{"formula": "Sn4ZrSe10", "sg": "P-3m1", "xc": "PBE+D3(BJ)", "remark": "doubtful", "c [Å]": 30.15}
{"formula": "cubic double perovskite TaBiBa2O6", "xc": "PBEsol", "reciprocal of the direction-averaged inverse hole effective mass [m₀]": 0.359}
{"formula": "α-GeTe", "sg": "R3m", "case": "-2.4% biaxial strain in the (10-10) plane", "xc": "r2SCAN", "strain energy per atom [meV per atom]": 4.735, "mean in-plane stress σ∥ (positive = tensile) [GPa]": -0.155}
{"formula": "TiSiC2", "sg": "P3m1", "xc": "MACE-MPA-0 (machine-learned potential)", "Hill shear modulus [GPa]": 75.85, "E_Hill [GPa]": 199.6, "stiffness matrix element C11 [GPa]": 312.7, "stiffness matrix element C12 [GPa]": 133.1, "stiffness matrix element C13 [GPa]": 101.1, "stiffness matrix element C33 [GPa]": 328.4}
{"formula": "CdCl2-type NiCl2", "sg": "R-3m, no. 166", "case": "-3% biaxial strain in the (0001) plane", "xc": "PET-OMat-S+D3(BJ) (machine-learned potential)", "remark": "without LO-TO splitting", "highest phonon wavenumber at q = 0 (without LO–TO splitting) [1/cm]": 280}
{"formula": "intermetallic Sc2ZrNbAg4", "sg": "Pmm2, no. 25", "xc": "PBEsol", "density [g/cm³]": 7.951, "mean nearest-neighbor separation [Å]": 2.883, "lattice parameter a [Å]": 2.995, "unit-cell edge length b [Å]": 4.786, "c [Å]": 10.28, "average distance from the Zr site to its 12 nearest neighbors [Å]": 3.003}
{"formula": "β1-NiZn", "sg": "P4/mmm", "case": "-1.5% uniaxial strain along [100]", "xc": "PET-OMat-S (machine-learned potential)", "V/N [Å³ per atom]": 12, "experiment": "unstrained NiZn (P4/mmm): volume = 12.19 Å³/atom (diffraction)"}
{"formula": "cubic MoZnSr2O6", "case": "+2% uniaxial strain along [001], other dimensions held", "xc": "HSE03", "calculated minimum vertical band gap [eV]": 3.514}
{"formula": "Ba3Zr2TiO9", "sg": "P4/mmm", "xc": "PBEsol", "ΔHf [eV/atom]": -3.4}
{"formula": "SnSiO3", "sg": "P2/c, no. 13", "xc": "r2SCAN+rVV10", "reciprocal of the direction-averaged inverse hole effective mass [m₀]": 1.127}
{"formula": "cadmium tin arsenide (CdSnAs2)", "sg": "P-4m2, no. 115", "xc": "PBE", "remark": "doubtful: it includes the strain energy of another functional's geometry", "energy relative to the I-42d phase [meV per atom]": 24.54}
{"formula": "intermetallic MgMnCo2Ag2", "sg": "P2_1/m, no. 11", "xc": "PBEsol", "lattice parameter a [Å]": 5.321, "unit-cell edge length b [Å]": 3.924, "c [Å]": 8.052, "density [g/cm³]": 8.226, "mean nearest-neighbor separation [Å]": 2.473, "lattice parameter β (conventional cell) [deg]": 97.45}
{"formula": "W2GeSiO8", "sg": "Imm2, no. 44", "xc": "r2SCAN", "V/N [Å³ per atom]": 10}
{"formula": "cesium lead iodide (CsPbI3)", "sg": "I4/mcm, no. 140", "case": "+3.6% uniaxial strain along [100], other dimensions held", "xc": "PBE+D3", "electron band mass [m₀]": 0.18}
{"formula": "Ge2Sb2Se5", "sg": "Cm, no. 8", "xc": "PBE", "V/N [Å³ per atom]": 28}
{"formula": "ilmenite-type ZnSnO3", "sg": "R-3", "xc": "r2SCAN", "remark": "doubtful: it includes the strain energy of another functional's geometry", "ΔHf [eV/atom]": -1.7}
{"formula": "B20 FeSi", "xc": "PBEsol", "density [g/cm³]": 6.517, "mean nearest-neighbor separation [Å]": 2.260, "lattice parameter a [Å]": 4.406, "average distance from the Fe site to its 13 nearest neighbors [Å]": 2.520, "experiment": "density = 6.1 g/cm³ (300 K), a = 4.488 Å (cubic B20 (FeSi type), powder X-ray diffraction with Rietveld refinement)"}
{"formula": "vanadium molybdenum cobalt silicide (VMoCo2Si2)", "sg": "P-4m2, no. 115", "xc": "SevenNet-l3i5 (machine-learned potential)", "bulk elastic modulus [GPa]": 192}
{"formula": "intermetallic CoAl2", "sg": "P-3m1, no. 164", "case": "at 8 GPa", "xc": "PBEsol", "(V − V0)/V0 [%]": -5.512}
{"formula": "strontium titanium tin oxide (Sr2TiSnO6)", "sg": "Fm-3m, no. 225", "xc": "PBE", "density [g/cm³]": 5.585, "mean nearest-neighbor separation [Å]": 2.147, "lattice parameter a [Å]": 8.045, "average distance from the Sr site to its 3 nearest neighbors [Å]": 2.845}
{"formula": "niobium tungsten sulfide (NbWS4)", "sg": "P-6m2, no. 187", "xc": "r2SCAN+D3(BJ)-ATM", "softest optical mode frequency at q = 0 (negative if unstable) [1/cm]": 24.29}
{"formula": "AlB5N6", "sg": "Amm2, no. 38", "xc": "rev-vdW-DF2", "electron band mass [m₀]": 0.64}
{"formula": "Si5GeN8", "sg": "Cc", "xc": "GFN1-xTB (tight binding)", "electron band mass [m₀]": 1.13}
{"formula": "ruthenium nickel silicide (RuNi2Si6)", "sg": "P-3m1, no. 164", "case": "+4.5% shear strain between [11-20] and [1-100]", "xc": "PBE", "N(E) within ~0.2 eV of EF [states/eV per atom]": 0.273, "strain energy per atom [meV per atom]": 4.106, "shearing stress (τ) [GPa]": 2.108}